1. Mn3S2Se (I-4m2), -3.6% biaxial strain in the (001) plane: PBE (remark: not the ground state) out-of-plane strain ε⊥ for the (001) orientation 4.809 %
2. cobalt aluminide (CoAl) (Pm-3m), on the lattice of RuAl: PBE density of states within about 0.2 eV of the Fermi energy 0.602 states/eV per atom, average electron speed at the Fermi level 2.720 10⁵ m/s, largest atomic spin magnetic moment 0.091 Bohr magnetons
3. NiPd2MoGe2 (P-4m2), -2.4% biaxial strain in the (100) plane: PBEsol volume per atom 14 Å^3/atom
4. Ta5SiC6 (P31m): MACE-MPA-0 (machine-learned potential) (remark: without LO-TO splitting) top zone-centre optical mode 566 cm-1
5. V2CO (R-3m), -3% biaxial strain in the (0001) plane: PBEsol out-of-plane strain ε⊥ for the (0001) orientation 2.479 %
6. Sn4S7Se (P3m1): LDA electron effective mass 0.35 m₀
7. rhombohedral AlBiO3, -1% biaxial strain in the (0001) plane: PBE E(ε) − E(0) 2.789 meV per atom, average in-plane stress (tensile positive) -3.960 GPa
8. W6LiSe8 (R-3): vdW-DF-cx formation energy per atom -0.4 eV per atom
9. SnTiCa2O6 (Pmm2), at 16 GPa: PBE (remark: doubtful) orientationally averaged effective hole mass (harmonic average) 1.458 m₀
10. In2TlP3 (P3m1): PBE+D3(BJ) computed energy band gap 0.0 eV
11. PtCo (Pmma): PBEsol avg. NN distance rNN 2.579 angstrom, cell parameter a 4.251 angstrom, lattice constant b 2.669 angstrom, length of lattice vector c 4.554 angstrom, ⟨d⟩ from the Co site to its 12 NNs 2.628 angstrom
12. lutetium tantalate (LuTaO4) (Pnc2): r²SCAN+rVV10 (remark: doubtful: it relaxed to a cell whose proportions differ from the given one's by over 8%) min. optical phonon freq. at Γ (imag. as negative) 61.33 cm-1
13. manganese disulfide (MnS2) (Fd-3m): r2SCAN net magnetization 1.0 μB per atom
14. In2PI (P3m1): LDA density of states within about 0.4 eV of the Fermi energy 0.211 states/eV per atom
15. ScLi (P4/mmm): PET-OMat-S (machine-learned potential) energy measured from that of the P4/nmm ordering with an unlike-pair fraction of 17% 55.66 meV per atom
16. Nb3TaN4 (C2/m): r2SCAN density of states within about 0.2 eV of the Fermi energy 0.364 states/eV per atom
17. PtAl2 (P4/mmm): WC formation energy per atom -0.6 eV per atom; vs measured: PtAl2 (Fm-3m): formation enthalpy -252 kJ/mol (quoted from the de Boer and Pretorius compilations)
18. PtPdSe2S2, sheet, +1% uniaxial strain along a shortest lattice vector: PW91 E(ε) − E(0) 0.852 meV per atom, uniaxial stress as force per unit width (positive for tension) 0.492 N/m
19. Ni2Ir3RuSi3 (P3m1), -3% uniaxial strain along [0001]: PET-OMAD-S (machine-learned potential) volume per atom 14 Å^3/atom
20. PdCo5 (P-3m1), -2.4% uniaxial strain along [1-100], other dimensions held: PBEsol avg. NN distance rNN 2.423 angstrom, shortest center-to-vertex distance in the Pd coordination polyhedron 2.483 angstrom, maximum first-shell bond length around palladium 2.841 angstrom
21. β-tridymite silicon dioxide: mBJ (remark: doubtful) orientationally averaged effective hole mass (harmonic average) 1.944 m₀
22. AgCuAl2 (P2/m), -1.2% biaxial strain in the (001) plane: PBE min. optical phonon freq. at Γ (imag. as negative) 94.11 cm-1
23. AlScY2O6 (R-3): WC (remark: doubtful: it includes the strain energy of another functional's geometry) formation energy per atom -3.5 eV per atom
24. Ga8SeS7 (P3m1), at 1 GPa: PBE+D3(BJ) relative volume change -2.816 %